DFT results

Calculations on the (001) surface of ScMoO4F (C2/m) (14.8 Å film) with HSE06 yield a calculated E_g of 5.39 eV. Calculations on Ag7Cu3 (P4/mmm, No. 123) with PBEsol yield a bulk elastic modulus of 129 GPa. Calculations on RbKCdO2(110) (I4mm, No. 107) (t_film = 11.3 Å) with HSE06 yield an E_vac − E_VBM of 4.80 eV. With r2SCAN+D3(BJ), we obtain for arsenic replacing selenium in MoSSe (Pnnm, No. 58) (site fraction 1/8) (remark: doubtful: a missing or small moment may come from starting with too little spin, or none) a calculated widest gap in the density of states around E_F of 0.575 eV. As measured, MoSSe (P3m1) has an optical gap of 1.68 eV (film, 1 layer, photoluminescence). Calculations on hafnium replacing yttrium in YSc2Al (P4/mmm, No. 123) (site fraction 1/8) with PBEsol yield an electronic DOS in a window of about ±0.4 eV centered on the Fermi energy of 1.170 states/eV per atom. Calculations on brookite titanium dioxide with LDA yield a calculated minimum direct band gap of 2.161 eV. Measurements on it find a band gap of 3.3 eV (brookite, approximate value). With SevenNet-0 (machine-learned potential), we obtain for Hf substituting for Ti (site 2 of 2) in Ti2AgAl3 (P3m1) (1 in 8) a substitution energy of 0.19 eV. Calculations on a neutral Te-on-Sn antisite in SnSTe (I41md) (24-atom cell, from the pure elements) with HSE06 (remark: doubtful: it includes the strain energy of another functional's geometry) yield a defect formation enthalpy ΔH_f of 0.79 eV. Calculations on a neutral As vacancy (4-fold site) in Sr2Pd4GeAs3 (P-4m2) (30-atom cell, from the pure elements) with AM05 (remark: doubtful: it includes the strain energy of another functional's geometry) yield a defect formation enthalpy ΔH_f of 1.69 eV. Calculations on the (001) facet of CdTe (cadmium telluride) (Pmmn, No. 59) (t_film = 13.8 Å) with N12 yield a work function Φ of 4.10 eV. When CdTe (F-43m) is measured, the work function is 5.7 eV (p-type, approximate value). With r2SCAN+D3(BJ), we obtain for neutral oxygen in an interstitial position in HfMo2N3 (P6322, No. 182) (36-atom supercell) an electronic DOS in a window of about ±0.4 eV centered on the Fermi energy of 0.319 states/eV per atom. Calculations on Pb8Sn2S5Te5 (P1) with DD-RSH-CAM yield a calculated widest gap in the density of states around E_F of 0.643 eV and a calculated energy gap between occupied and unoccupied states of 0.643 eV. Calculations on the (10-10) surface of kotulskite (PdTe) (P63/mmc) (3.6 Å film) with PET-OMat-S (machine-learned potential) yield an E_surf of 0.30 J m⁻². With HSE06@PBE, we obtain for a (10-10) slab of CdSe (cadmium selenide) (thickness ≈ 11 Å, Te substituted for the outermost Se) an E_vac − E_VBM of 5.52 eV. With HSE06, we obtain for In2Ga2S5Se(100) (C2, No. 5) (t_film = 18.6 Å) (remark: doubtful: two programs disagree under PBEsol) an E_surf of -0.12 J m⁻². With PET-OMat-S (machine-learned potential), we obtain for W2CoRuCu3Ni (C2/m) a Debye temperature from elastic constants of 313.1 K. With LDA, we obtain for Cs3ClBr2 (P-3m1) (remark: doubtful: it includes the strain energy of another functional's geometry) a formation energy from the elements of -2.04 eV per atom. With HSE06, we obtain for a neutral P vacancy in In2GaP2As (P-3m1) (24-atom cell, from the pure elements) (remark: doubtful: it includes the strain energy of another functional's geometry) a defect formation enthalpy ΔH_f of -0.13 eV. With optB88-vdW, we obtain for a (001) slab of SrZn (~12 Å thick) an electronic DOS in a window of about ±0.2 eV centered on the Fermi energy of 0.924 states/eV per atom. Calculations on Rh4Cu(110) (I4/m, No. 87) (t_film = 8.4 Å) with HISS yield an electronic DOS in a window of about ±0.2 eV centered on the Fermi energy of 0.736 states/eV per atom. With vdW-DF, we obtain for Ta substituting for Ca in orthorhombic CaZrO3 (Pnma) (1 in 8) (remark: doubtful: it includes the strain energy of another functional's geometry) a substitution energy of 6.03 eV. Calculations on TaSn2 (P3212, No. 153) with HSE06 yield an electronic DOS in a window of about ±0.4 eV centered on the Fermi energy of 0.349 states/eV per atom. Calculations on indium replacing gold in AuCu2Zn (I4/mmm, No. 139) (site fraction 1/8) with MS-B86bl (remark: doubtful: it includes the strain energy of another functional's geometry) yield a substitution energy of 0.71 eV. Calculations on ScSbSe3 (R3m, No. 160) with r2SCAN+rVV10 (remark: doubtful) yield an effective mass of electrons of 0.66 m0.